DFT results

r²SCAN run on sodium magnesium niobium oxide Na₂MgNb₄O₈ (space group P2/m) finished: calculated band-gap energy = 1.64 eV
r²SCAN run on K₂SrBeI₄Br₂ (space group Cmc2₁) finished: calculated band-gap energy = 4.36 eV
HSE run on Mg₃Al₄C₄S (space group P6₃/mmc) finished: calculated band-gap energy = 2.52 eV
HSE run on NaScSe2 (space group R-3m) finished: calculated band-gap energy = 2.21 eV
HSE run on Ca₆CBi₂ (space group P3̄m1) finished: calculated band-gap energy = 0.11 eV
DD-r2SCANH with spin-orbit coupling run on CaGeP2S6 (space group P1) finished: calculated band-gap energy = 3.14 eV
HSE run on RbTaS2 (space group P63/mmc) finished: calculated band-gap energy = 1.13 eV
GGA-PBEsol run on Ni₃N (nickel nitride) (space group R3̄c) finished: calculated band-gap energy = 0.00 eV; vs measured: Ni3N (P6322): band gap 0 eV (metallic, no gap)
HSE run on radium gold phosphide Ra₂AuP (space group Fm3̄m) finished: calculated band-gap energy = 1.11 eV
HSE run on Be₃AlPSe₃ (space group Pmn2₁) finished: calculated band-gap energy = 2.55 eV
r2SCAN+rVV10 run on thallium hafnium fluoride Tl₂HfF₆ (space group P3̄m1) finished: calculated band-gap energy = 5.28 eV
HSE run on SrTeO₃ (strontium tellurite) (space group Pbcn) finished: calculated band-gap energy = 4.60 eV
HSE run on BiSbTe₂Se (space group R3m) finished: calculated band-gap energy = 0.73 eV
DD-r2SCANH with spin-orbit coupling run on BeTe (beryllium telluride) (space group P4₂/mnm) finished: calculated band-gap energy = 2.73 eV; vs measured: BeTe (F-43m): band gap 2.8 eV
HSE06+D3 run on SnONH (space group C2/m) finished: calculated band-gap energy = 3.29 eV
HSE run on yttrium aluminum carbide Y₂Al₂C₃ (space group R3̄m) finished: calculated band-gap energy = 0.24 eV
DD-RSH-CAM with spin-orbit coupling run on ScNbO4 (space group P21212) finished: calculated band-gap energy = 4.89 eV; vs measured: ScNbO4 (monoclinic wolframite-type, P2/c): band gap 4.8 eV (powder, UV-vis diffuse reflectance)
r2SCANh run on CsBa2Pd2Si15 (space group F-43m) finished: calculated band-gap energy = 0.00 eV
r²SCAN run on Mg3Nb6O11 (space group P-3m1) finished: calculated band-gap energy = 0.50 eV
r2SCAN0 run on Ba₃SiO₅ (tribarium silicate) (space group Pa3̄) finished: calculated band-gap energy = 5.66 eV
HSE run on TlBiTe₂ (thallium bismuth telluride) (space group Fd3̄m) (remark: without spin-orbit coupling) finished: calculated band-gap energy = 0.75 eV
r2SCAN0 run on Ge₂Si₅As₅ (space group P2/m) finished: calculated band-gap energy = 2.57 eV
HSE run on scandium tantalum oxide ScTa₃O₆ (space group R3̄) (remark: without spin-orbit coupling) finished: calculated band-gap energy = 0.00 eV
r2SCAN+U run on Ba₁₀HgPtV₆O₂₄ (space group P3) finished: calculated band-gap energy = 1.83 eV